InLuO$_{3}$ (space group P6$_{3}$cm)
functional: DFT (r2SCAN)
enthalpy of formation: -2.8 eV/atom

orthorhombic perovskite strontium plumbate
functional: hybrid DFT (HSE06)
enthalpy of formation: -1.7 eV/atom
experiment: formation enthalpy -949.4 kJ/mol (powder, 298.15 K, isoperibol solution calorimetry in 6M HCl)